{"formula": "Ga₂Al₂BP₅", "sg": "R3m", "case": "at the lattice parameters of Ga₂Al₂BAs₅", "xc": "GGA-PBEsol", "remark": "without LO-TO splitting", "top optical phonon [cm⁻¹]": 658}
{"formula": "α-AlAsO₄", "xc": "GGA-PBEsol", "remark": "without LO-TO splitting", "top optical phonon [cm⁻¹]": 992}
{"formula": "HfCu₄Zn", "sg": "F4̄3m", "xc": "GGA-PBEsol", "remark": "without LO-TO splitting", "top optical phonon [cm⁻¹]": 362}
{"formula": "TiZrSb", "sg": "I4/mmm", "xc": "SOGGA", "volume [Å³ per atom]": 20.2}
{"formula": "F", "sg": "R3̄m", "case": "under an applied pressure of 3 GPa", "xc": "TASK", "calculated smallest direct gap [eV]": 3.474}
{"formula": "HfTiMoAu", "sg": "P4mm", "xc": "optB88-vdW", "remark": "doubtful", "density of states within about 0.2 eV of the Fermi level [states/eV per atom]": 0.771}
{"formula": "Ba2AlBiO6", "sg": "Fm-3m", "xc": "rMS-RPBEl", "volume [Å³ per atom]": 13.9}
{"formula": "Fe₇Ga", "sg": "I4/mmm", "xc": "r²SCAN", "volume [Å³ per atom]": 11.9}
{"formula": "MnPSe", "sg": "Pmn2₁", "xc": "r2SCAN+rVV10", "energy of formation [eV per atom]": -0.35}
{"formula": "TaNbCo2Si2", "sg": "P-4m2", "case": "+1.5% biaxial strain in the (001) plane, other dimensions held", "xc": "DD-r2SCANH+SOC", "remark": "doubtful: the step to a band edge, which was taken from another method's bands, may not hold here", "calculated band gap [eV]": 1.32}
{"formula": "Cs₂AuH", "sg": "R3̄m", "xc": "HSE06", "volume [Å³ per atom]": 41.7}
{"formula": "Ba₂PtAgN", "sg": "P4/mmm", "xc": "SOGGA", "lowest optical phonon at the zone centre (negative if imaginary) [cm⁻¹]": 28.62}
{"formula": "BiSeCl", "sg": "Cmc2₁", "xc": "DD-r2SCANH", "calculated band gap [eV]": 2.23}
{"formula": "Hf₃Sn₂S₅Se₅", "sg": "P3m1", "xc": "rVV10", "shear modulus (Hill average) [GPa]": 21.35, "Young's modulus (Hill average) [GPa]": 53.57, "elastic constant C11 [GPa]": 116.8, "elastic constant C12 [GPa]": 27.66, "elastic constant C13 [GPa]": 12.41}
{"formula": "TeO₃", "sg": "R3̄c", "case": "(112̄0) biaxial strain, ε = -4.5%", "xc": "r²SCAN", "strain normal to the (11-20) plane [%]": 1.609}
{"formula": "ZnMgO₂", "sg": "Pmmn", "xc": "r²SCAN", "highest zone-centre vibration of the computed cell [cm⁻¹]": 547.5}
{"formula": "In₂B₂PSb₃", "sg": "R3m", "xc": "LDA", "calculated band gap [eV]": 0.00}
{"formula": "SrCa2In2As4", "sg": "C2/m", "xc": "r2SCAN+D3(BJ)", "volume [Å³ per atom]": 28.5}
{"formula": "LaIr₂SiAs", "sg": "I4mm", "xc": "GGA-PBEsol", "lowest optical phonon at the zone centre (negative if imaginary) [cm⁻¹]": 96.02, "resistivity from phonons at 300 K (in the basal plane) [μΩ cm]": 38.01, "resistivity from phonons at 300 K (along c) [μΩ cm]": 15.53, "electron-phonon coupling constant λ": 0.337, "electrons' mean free path at 300 K [nm]": 7.663}
{"formula": "Ni₃Rh", "sg": "Pm3̄m", "xc": "r²SCAN", "lattice constant a [Å]": 3.588, "density [g/cm³]": 10.03, "mean distance to the nearest neighbour [Å]": 2.537, "mean distance from Ni to its 12 nearest neighbours [Å]": 2.537}
{"formula": "Sr₂SI₂", "sg": "R3̄m", "xc": "rVV10", "lowest optical phonon at the zone centre (negative if imaginary) [cm⁻¹]": 46.90}
{"formula": "LaNiAs", "sg": "I41md", "xc": "r²SCAN", "density of states within about 0.2 eV of the Fermi level [states/eV per atom]": 0.474}
{"formula": "In2Ga3SbAs4", "sg": "R3m", "xc": "GGA-PBEsol", "shear modulus (Hill average) [GPa]": 28.50, "Young's modulus (Hill average) [GPa]": 73.34, "elastic constant C11 [GPa]": 96.15, "elastic constant C12 [GPa]": 39.42, "elastic constant C13 [GPa]": 32.63, "elastic constant C33 [GPa]": 114.7}
{"formula": "Mg₂HgZnTe₂S₂", "sg": "Fmm2", "xc": "GGA-PBEsol", "volume [Å³ per atom]": 26.9}
{"formula": "Cu2Al2SeSTe2", "sg": "C2", "xc": "MACE-MPA-0+D3(BJ) (machine-learned potential)", "shear modulus (Hill average) [GPa]": 21.50, "Young's modulus (Hill average) [GPa]": 57.92, "Poisson's ratio (Hill average)": 0.347, "longitudinal speed of sound in a polycrystal [km/s]": 4.334, "transverse speed of sound in a polycrystal [km/s]": 2.096, "elastic Debye temperature [K]": 245.9}
{"formula": "Ga₄AlSb₅", "sg": "I4̄", "xc": "GGA-PBEsol", "hole mass (harmonic mean over directions) [m_e]": 0.050, "shear modulus (Hill average) [GPa]": 30.92, "Young's modulus (Hill average) [GPa]": 77.50, "elastic constant C11 [GPa]": 87.59, "elastic constant C12 [GPa]": 31.54}
{"formula": "Ag₃HfF₇", "sg": "Cm", "xc": "MS0", "calculated smallest direct gap [eV]": 1.855}
{"formula": "SrCa3S4", "sg": "P4/mmm", "case": "-1.5% uniaxial strain along [110]", "xc": "vdW-DF2", "energy relative to the unstrained cell [meV/atom]": 1.993, "uniaxial stress, positive in tension [GPa]": -1.713}
{"formula": "YC2", "sg": "Cmmm", "experiment": "YC2 (I4/mmm): volume = 13.95 Å³/atom (diffraction)", "xc": "GGA-PBEsol", "remark": "doubtful: the cells may differ in a second way, such as a distortion that only some of them made, so their differences needn't come from the stated change", "volume [Å³ per atom]": 10.7}
{"formula": "Ba₂AuAl₇", "sg": "P4̄m2", "xc": "OFR2", "density of states within about 0.2 eV of the Fermi level [states/eV per atom]": 0.351}
{"formula": "PbSn₃Te₄", "sg": "Cmmm", "xc": "MACE-MPA-0 (machine-learned potential)", "bulk modulus [GPa]": 38}
{"formula": "CdSnZn₂Te₄", "sg": "I4̄", "xc": "PET-OMat-S (machine-learned potential)", "remark": "doubtful: the cell is unstable against strain in DFT", "bulk modulus [GPa]": 34}